- YBr3 (R-3): DFT (LDA) (remark: doubtful: it includes the strain energy of another functional's geometry) formation energy -2.20 eV per atom [lab value: formation enthalpy -845.6 kJ/mol (298 K, solution calorimetry in 4 N HX)]
- ZrTeS$_{4}$ (P2/m): HSE06+D3 calculated smallest direct gap 1.611 eV